Computed values

trigonal Y3TiSn2N2 (space group P3m1) by r²SCAN → elastic constant C33 216.4 GPa, elastic constant C44 67.36 GPa, Poisson's ratio (Hill average) 0.252, longitudinal speed of sound in a polycrystal 5.518 km/s, transverse speed of sound in a polycrystal 3.176 km/s, elastic Debye temperature 393.4 K
orthorhombic Pd2Pt6Si (space group Immm) by GGA-PBEsol → density of states within about 0.2 eV of the Fermi level 1.020 states/eV per atom
cubic SrHfSn2O6 (space group F-43m) by TASK → calculated band gap 4.1 eV
tetragonal Sr2SnO4 (space group I4/mmm), at 15 GPa by HSE → calculated band gap 5.4 eV; vs experimental value: Sr2SnO4 (Cmce) at ambient pressure: optical gap = 4.6 eV (roughly, at an unstated temperature, by optical absorption)
orthorhombic Sr2Pt2SiGe5 (space group Amm2) by r²SCAN → formation energy -0.7 eV/atom
triclinic CuV2O6 (space group P-1), under uniaxial strain of -2% in the [001] direction by HSE → longest distance from O to its first shell of neighbours 1.958 Å
Nb2MoSe4Te2 (space group P3m1), -1% uniaxial strain along [1-100] by r2SCAN+rVV10 → density of states within about 0.2 eV of the Fermi level 0.751 states/eV per atom, energy relative to the unstrained cell 1.070 meV/atom, uniaxial stress, positive in tension -1.264 GPa
monoclinic GdY3Al4O12 (space group Pm) by HISS → hole mass (harmonic mean over directions) 0.980 m_e, largest spin moment on one atom 6.927 μB